First-principles data

Zn3Ge (#221) | LDA (VWN) | density of states N(E) averaged over approximately EF ± 0.2 eV 0.363 states/eV per atom
Ba3OTe2 (#164) | OFR2 | hole effective mass (harmonic mean over directions) 0.472 m_0
Sr3NF3 (#11) | DFT-r2SCAN (remark: without LO-TO splitting) | highest phonon wavenumber at q = 0 (without LO–TO splitting) 441 cm-1
CsRb4AgO2Te (#123) | GAM | average electron effective mass 0.48 m_0
PbTaF6 (#148) | DFT-HSE06 | density of states N(E) averaged over approximately EF ± 0.2 eV 0.455 states/eV per atom
BeZn3Te4 (P-43m), -0.75% biaxial strain in the (111) plane | DFT-r2SCAN | strain energy 1.090 meV/atom | average in-plane stress (σxx + σyy)/2 (tensile > 0) -0.874 GPa
TiAu4Zn3 (#123) | r2SCAN+SOC | density of states N(E) averaged over approximately EF ± 0.2 eV 0.447 states/eV per atom
Ca2VO3 (#71), +1.6% [010] uniaxial strain, lateral dimensions fixed | PBEsol+DMFT | largest screened d-shell local moment in the paramagnetic phase 2.931 Bohr magnetons | largest instantaneous d-shell magnetic moment 3.001 Bohr magnetons
ZnCdSb2P2 (#1) | HSEsol | calculated band-gap energy 0.43 eV
Z phase (TaCrN) | DFT-HSE06 | density of states N(E) averaged over approximately EF ± 0.2 eV 0.282 states/eV per atom | isotropic shear modulus μ (Hill approximation) 211.1 GPa | Hill Young's modulus EH 523.0 GPa | elastic stiffness constant C11 685.7 GPa | elastic stiffness constant C12 259.8 GPa | elastic stiffness constant C13 147.8 GPa
CuCoPd2As2 (#115) | r2SCAN+rVV10 | atomic volume 14.2 Å³ per atom
ScLa2 (#139) | DFT-PBEsol | product of resistivity and electron mean free path along the c direction 13.95 10⁻¹⁶ Ω m²
BeO (#176) | WC (remark: doubtful: it includes the strain energy of another functional's geometry) | relative energy E_rel (reference: P42/mnm structure) 54.31 meV/atom
MnSn4 (#69) | LDA+SOC | density of states N(E) averaged over approximately EF ± 0.4 eV 0.681 states/eV per atom | highest spin magnetic moment among all atomic sites 2.076 Bohr magnetons | largest magnitude of the atomic orbital moment μL 0.075 Bohr magnetons
MgGa2GeN4 (#121), in the MgAl2GeN4 lattice | DFT-r2SCAN | average distance from each atom to its closest neighbor 1.887 angstrom | mean Ga-site bond distance (CN = 4) 1.929 angstrom
Ga4Te3Se3 (#1), at a pressure of 4 GPa | HISS | calculated band-gap energy 2.21 eV
InGa3Sb4 (Pm) | DFT-PBEsol | atomic volume 30.0 Å³ per atom
Al (Fm-3m) | DFT-PBEsol | atomic volume 16.2 Å³ per atom; vs measured: volume 16.60 Å³/atom (diffraction)
Sr2Cu (#58) | DFT-HSE06 (remark: without LO-TO splitting) | highest phonon wavenumber at q = 0 (without LO–TO splitting) 130 cm-1
LuInSe2 (#160) | r2SCAN+rVV10+SOC | calculated band-gap energy 0.58 eV
Hf3TiCN3 (#221) | DFT-r2SCAN (remark: without LO-TO splitting) | highest phonon wavenumber at q = 0 (without LO–TO splitting) 606 cm-1
HfFeNiSi2 (I-4m2), -0.8% uniaxial strain along [001] | DFT-HSE06 | lowest q = 0 optical phonon frequency ν_opt (minus sign if imaginary) 135.7 cm-1
AgHg2InTe2Se2 (Fmm2) | LAK (remark: doubtful: it includes the strain energy of another functional's geometry) | E_f -0.26 eV per atom
EuSrSb2As2 (#6) | DFT-PBEsol | mean Eu-site bond distance (CN = 10) 3.211 angstrom